Simulation summary

1. titania (TiO2) (space group Pnma, no. 62): PET-OMAD-S (machine-learned potential) volume per atom 16.5 Å3/atom; vs measured: TiO2 (P42/mnm): volume = 10.40 Å³/atom (diffraction)
2. ordered Sc0.5Al0.5N (space group P4/mmm, no. 123): GGA-PBEsol volume per atom 9.9 Å3/atom
3. ordered Cd0.5Hg0.5Te (space group P-4m2, no. 115): PET-OMAD-S (machine-learned potential) volume per atom 34.4 Å3/atom
4. BAlAsSb (space group P3m1, no. 156): PET-MAD-S 1.6 (machine-learned potential) volume per atom 20.8 Å3/atom
5. ScNbC2 (space group R-3m): r2SCAN meta-GGA volume per atom 11.8 Å3/atom
6. indium(II) telluride (InTe) (space group P6_3/mmc, no. 194): PBE+D3(BJ) volume per atom 35.4 Å3/atom; vs measured: InTe (Fm-3m): volume = 29.22 Å³/atom (diffraction)
7. RbLaO2 (space group R-3m): SevenNet-0 (machine-learned potential) volume per atom 20.0 Å3/atom; vs measured: volume = 19.82 Å³/atom (diffraction)
8. IrCuAl4 (space group I422, no. 97): GGA-PBE volume per atom 15.4 Å3/atom